First-principles data

With DFT-PBEsol, we obtain for brookite TiO2 (space group Pbca) (+1.6% biaxial strain in the (010) plane) a volume of 10.8 Å³/atom. In the lab, unstrained TiO2 (Pbca) shows a volume of 10.72 Å³/atom (diffraction).

Calculations on β-In2Se3 (space group R-3m) with PBE+D3(BJ) yield a volume of 24.9 Å³/atom. As measured, it has a volume of 27.85 Å³/atom (diffraction).

With PET-OMat-S (machine-learned potential), we obtain for RbVCl3 (space group P63/mmc) a volume of 27.7 Å³/atom. As measured, it has a volume of 25.77 Å³/atom (diffraction).

Calculations on ordered Cd0.5Zn0.5S (space group P3m1) with MACE-MPA-0 (machine-learned potential) yield a volume of 23.1 Å³/atom.

Calculations on InGa2Sb3 (space group C2221) with DFT-PBEsol yield a volume of 30.5 Å³/atom.

Calculations on Zr2AlC MAX phase (pressure: 3 GPa) with MACE-MPA-0 (machine-learned potential) yield a volume of 16.9 Å³/atom.

Calculations on SrHfO3 (space group Pm-3m) (pressure: 20 GPa) with SevenNet-l3i5 (machine-learned potential) yield a volume of 12.9 Å³/atom.

Calculations on ordered Si1.5Sn0.5C (space group P3m1) with rev-vdW-DF2 yield a volume of 15.2 Å³/atom.

With GFN1-xTB (tight binding), we obtain for AlB3N3P (space group Pmm2) (at 4.5 GPa) a volume of 10.8 Å³/atom.

With DFT-PBE, we obtain for Y3Mn8B6 (space group Fmmm) a volume of 12.1 Å³/atom.

With DFT-PBE, we obtain for HfTi2Nb2N5 (space group R3m) (uniaxial strain ∥ [0001]: +1%) a volume of 10.6 Å³/atom.

With DFT (LDA), we obtain for Pb4C3Ge (space group R3m) a volume of 19.8 Å³/atom.

Calculations on BaHfS3 (space group P3m1) with DFT (LDA) yield a volume of 23.6 Å³/atom.

Calculations on Hf3NbC4 (space group Pm-3m) (pressure: 8 GPa) with DFT (LDA) yield a volume of 11.3 Å³/atom.

Calculations on L12 Ni3Ge (space group Pm-3m) (at 8 GPa) with AM05 yield a volume of 10.7 Å³/atom.

With DFT (LDA), we obtain for PdPTe (space group Cm) (uniaxial strain ∥ [100]: +2%) a volume of 19.3 Å³/atom.

Calculations on TiC (space group P63mc) with CHGNet 0.3.0 (machine-learned potential) yield a volume of 12.0 Å³/atom. Measurements on TiC (Fm-3m) find a volume of 10.13 Å³/atom (diffraction).

With DFT (LDA), we obtain for ZrTa3AlC5 (space group R3m) (uniaxial strain ∥ [0001]: -2.25%) a volume of 10.8 Å³/atom.

Calculations on InGa2As3 (space group I-4m2) ((001) in-plane biaxial strain of +2.4%) with DFT-PBE yield a volume of 26.4 Å³/atom.

With PBE+D3(BJ), we obtain for Ca3BiTaO7 (space group I4mm) a volume of 16.2 Å³/atom.

Calculations on BaCoGaF7 (space group C2) with PBE+U yield a volume of 13.7 Å³/atom.

Calculations on HfZr4CN4 (space group Imm2) with PET-OMAD-S (machine-learned potential) yield a volume of 11.9 Å³/atom.

Calculations on Al4Ga4Sb5As3 (space group P3m1) with PET-OMat-S (machine-learned potential) yield a volume of 27.6 Å³/atom.

With rev-vdW-DF2, we obtain for 2H-CuInO2 (space group P63/mmc) a volume of 14.3 Å³/atom. As measured, CuInO2 (R-3m) has a volume of 13.60 Å³/atom (diffraction).